Simulation summary

DFT (PBEsol) predicts that BaNb₂O₆ (Pbam) has a mean atomic volume of 13.7 Å3/atom. Experiment gives BaNb2O6 (P21/c) a volume of 13.86 Å³/atom (diffraction).
hybrid DFT (HSE06) gives trirutile ZnTa₂O₆(100) (film thickness 7.1 Å) an EA of 3.74 eV.
DFT (PBEsol) predicts that MgNiN(110) (P4/mmm) (film thickness 8.8 Å) has a density of electronic states g(E) within roughly 0.2 eV on either side of the Fermi level of 0.588 states/eV per atom, an electron spin polarization in an energy window around EF of -1.63 % and a largest local magnetic moment (spin contribution) of 0.145 Bohr magnetons.
r²SCAN+SOC predicts that a Lu dopant on a Pt site in PtCu₃ (Pm3̄m) (1 of 8 replaced) has a substitutional energy of 0.39 eV.
r²SCAN+rVV10 gives a Pb dopant on a Bi site in FeBi₂HfO₆ (P2₁/c) (1 of 8 replaced) a total spin moment per cell of 17 Bohr magnetons and a largest local magnetic moment (spin contribution) of 3.752 Bohr magnetons.
DFT (LDA) predicts that Ti₄ZnGeC₂(112̄0) (P6̄m2) (film thickness 6.1 Å) has a work function Φ of 3.45 eV.
r²SCAN+rVV10 predicts that B2 YAl(110) (film thickness 5.0 Å) has a work function Φ of 3.18 eV.
mBEEF predicts that Pt substituting for Ru in TaRuRh2 (P4/mmm) (1 in 8) has a density of electronic states g(E) within roughly 0.4 eV on either side of the Fermi level of 0.642 states/eV per atom.